We ran GFN1-xTB (tight binding) on rhombohedral GaB₄N₅ in R3m (remark: without LO-TO splitting) and found that its highest Γ-point phonon frequency is 1137 cm-1.

We ran PBEsol on polar orthorhombic zirconia (remark: without LO-TO splitting) and found that its highest Γ-point phonon frequency is 712 cm-1. Measurements on ZrO2 (monoclinic, P21/c) find a highest zone-centre phonon of 753 cm⁻¹ (powder, Raman spectroscopy).